Calculated properties

crystal & symmetry & case & measured & theory & calculated band gap [eV] \\
\hline
2H-GaP & - & +1.5% biaxial strain in the (10-10) plane & GaP (P63mc): band gap 2.19 eV (nanostructure, film, 10 K, photoluminescence excitation) & M06-SX & 2.04 \\
ZnO & P3m1 & - & ZnO (phase not stated): band gap 3.2 eV (probably optical gap) & DD-RSH-CAM & 3.86 \\
Ca1 Ir2 Sc1 Ta1 & I$\bar{4}$m2, #119 & - & - & OFR2 & 0.00 \\
orthorhombic Sn$_5$Ge$_4$Si & #44 & +2.25% shear strain between [001] and [100] & - & DFT-r2SCAN & 0.00 \\
Ge4AsP3 & I4mm & at 9 GPa & - & DFT-HSE06 & 0.00 \\
tetragonal Sn$_2$CdMgP$_4$ & #82 & - & - & DFT-HSE06 & 1.67 \\
RhCoPd2As2 & P-4m2 & - & - & TM & 0.00 \\
cubic InSrBa & #216 & - & - & DFT-r2SCAN & 0.00 \\
cubic PbRhTiLi & #216 & +0.5% uniaxial strain along [001] & - & MS-B86bl & 1.11 \\
orthorhombic Mg$_2$RaSeS$_2$ & #71 & - & - & DFT-HSE06 & 2.96 \\
monoclinic AlGaZn$_2$ & #12 & at 16 GPa & - & HISS & 0.00 \\
YScCu & I4mm & on the lattice of YScAg & - & HSEsol & 0.00 \\